Calculated properties

Calculations on SnSiGe2O8 (C2/m) (C2/m order with 33% unlike pairs) with r²SCAN yield an average volume per atom of 10 Å³ per atom.
Experiment gives MgZn2O3 (alloy, P63mc) a band gap of 3.99 eV (film, optical transmission). Calculations on the magnesium zinc oxide MgZn$_{2}$O$_{3}$ (I$\bar{4}$m2) with HSE06@PBE yield a calculated minimum direct energy gap of 3.245 eV.
Calculations on Li$_{2}$KAsO$_{4}$ (I$\bar{4}$2m) with GGA-PBEsol yield a lowest optical phonon frequency at Γ (imaginary shown as negative) of 155.5 1/cm, a mean electronic dielectric constant ε$_{∞}$ of 2.873, a n$_{avg}$ (long-wavelength limit, mean over directions) of 1.695 and an extraordinary minus ordinary refractive index of 0.021.
With GGA-PBEsol, we obtain for the tungsten boride WB$_{4}$ (Immm) (remark: without LO-TO splitting) a highest optical phonon frequency at Γ of 866 1/cm.